Simulation summary

- Mg$_2$CdZnS$_4$ (magnesium cadmium zinc sulfide) (I$\bar{4}$2m, #121): hybrid DFT (HSE06) computed band gap 3.46 eV
- NiVTe$_2$ (nickel vanadium telluride) (Pmna, #53): hybrid DFT (HSE06) computed band gap 0.31 eV
- tetragonal BiOBr (P4/nmm): hybrid DFT (HSE06) computed band gap 3.04 eV; vs experiment: band gap = 2.83 eV (powder, diffuse reflectance)
- Sr9In4 (I4/m): DFT (r2SCAN) computed band gap 0.00 eV
- cysteine (P2$_1$/c, #14): hybrid DFT (HSE06) computed band gap 5.52 eV
- C$_{12}$H$_{14}$Cl$_4$N$_2$O$_2$U (P$\bar{1}$, #2): hybrid DFT (HSE06) computed band gap 4.26 eV
- HgSb$_2$Se$_2$Cl$_2$ (C2/m, #12): r²SCAN+rVV10 computed band gap 0.89 eV
- MgFeV(P2O7)2 (P1): hybrid DFT (HSE06) computed band gap 2.87 eV
- Cs$_3$PdBr$_5$ (cesium palladium bromide) (P4/mbm, #127): r²SCAN+rVV10 computed band gap 1.86 eV
- Tl$_3$Mg$_2$SbS$_6$ (C2/m, #12): hybrid DFT (HSE06) computed band gap 0.55 eV
- Cs3CuCl5 (Ibam): hybrid DFT (HSE06) computed band gap 2.29 eV
- C22H16AgN2O8S8 (P-1): r²SCAN+rVV10 computed band gap 0.00 eV